First-principles data

Q: What does revPBE+D3 give for orthorhombic Bi2S3 (remark: of the electrons alone, at long wavelengths)?
A: The refractive index is 3.92 and the birefringence is 0.306.

Experiment gives SrWO4 (I41/a) a refractive index of 1.8719 (at 589 nm, along c).
Q: What does DFT (PBEsol) give for scheelite SrWO4 (remark: of the electrons alone, at long wavelengths)?
A: The refractive index is 1.90 and the birefringence is 0.0151.

Measurements on Ca3ZrSi2O9 (P21/c) find a refractive index of 1.658 (baghdadite, single crystal, at 589 nm, middle principal value, natural, about 11% Ti on Zr site).
Task: estimate the revPBE result for baghdadite (Ca3ZrSi2O9) (remark: of the electrons alone, at long wavelengths).
Answer: refractive index 1.80 and birefringence 0.0341

In experiments on CuI (F-43m), the refractive index is 2.346 (cubic, at 589 nm).
Task: estimate the r²SCAN+rVV10 result for gamma-CuI (remark: of the electrons alone, at long wavelengths).
Answer: refractive index 2.40 and birefringence 0.000

Q: What does PBE+D3 give for orthorhombic GdAlO3 (remark: of the electrons alone, at long wavelengths)?
A: The refractive index is 2.13 and the birefringence is 0.0324.

As measured, RbI (Fm-3m) has a refractive index of 1.6474 (at 589.3 nm).
Task: estimate the r²SCAN+rVV10 with independent particles and G0W0's gap, at 589 nm result for rock-salt RbI (geometry from r2SCAN plus rVV10 nonlocal correlation).
Answer: refractive index 1.64 and birefringence 0.000

In experiments on Na2SO4 (Fddd), the refractive index is 1.484 (orthorhombic) and the size of the birefringence is 0.013 (thenardite).
Task: estimate the DFT (r2SCAN) result for thenardite (Na2SO4) (Fddd) (on the r2SCAN+rVV10 structure) (remark: of the electrons alone, at long wavelengths).
Answer: refractive index 1.49 and birefringence 0.0147

Task: estimate the revPBE result for BaSm2CuO5 (Pnma) (remark: of the electrons alone, at long wavelengths).
Answer: refractive index 2.53 and birefringence 0.468

As measured, GeS (Pnma) has a refractive index of 3.5 (single crystal, 298 K, zero-frequency limit, electronic part only).
Q: What does DFT (PBEsol) give for orthorhombic GeS (Pnma) (remark: of the electrons alone, at long wavelengths)?
A: The refractive index is 4.04 and the birefringence is 0.207.

Experimentally, FeS2 (Pa-3) has a refractive index of 2.5 (pyrite type, at 496 nm).
Q: What does DFT (PBE) give for pyrite FeS2 (remark: of the electrons alone, at long wavelengths)?
A: The refractive index is 4.52 and the birefringence is 0.000.

In experiments on SnS (Pnma), the refractive index is 3.6 (single crystal, doped, infrared reflectivity).
Task: estimate the PBE0 result for α-SnS (#62) (remark: of the electrons alone, at long wavelengths).
Answer: refractive index 3.25 and birefringence 0.217

Measurements on InAs (F-43m) find a refractive index of 3.5 (approximate).
Q: What does HSEsol give for zinc-blende InAs (remark: of the electrons alone, at long wavelengths)?
A: The refractive index is 3.48 and the birefringence is 0.000.

Experiment gives NdScO3 (Pnma) a refractive index of 2.15 (film, ellipsometry at 400 nm).
Task: estimate the r²SCAN+D3 result for NdScO3 (Pnma) (remark: of the electrons alone, at long wavelengths).
Answer: refractive index 2.13 and birefringence 0.0548

Measurements on CuSO4 (Pnma) find a refractive index of 1.733 (at 589 nm, 298 K).
Q: What does DFT (LDA) give for chalcocyanite (CuSO4) (remark: of the electrons alone, at long wavelengths)?
A: The refractive index is 3.43 and the birefringence is 0.562.

As measured, BN (F-43m) has a refractive index of 2.117 (zincblende, visible range). As measured, BN (hexagonal layered (hBN), P63/mmc) has a size of the birefringence of 0.9 (single crystal, at 250 nm, optically negative, imaging spectroscopic ellipsometry).
Task: estimate the r²SCAN with independent particles and G0W0's gap, at long wavelengths result for zinc-blende BN (using the r²SCAN-relaxed structure).
Answer: refractive index 2.00 and birefringence 0.000

Experimentally, LaNbO4 (C2/c) has a refractive index of 2.2 (at 589 nm, greatest principal value).
Task: estimate the DFT (PBEsol) result for fergusonite LaNbO4 (C2/c) (remark: of the electrons alone, at long wavelengths).
Answer: refractive index 2.22 and birefringence 0.120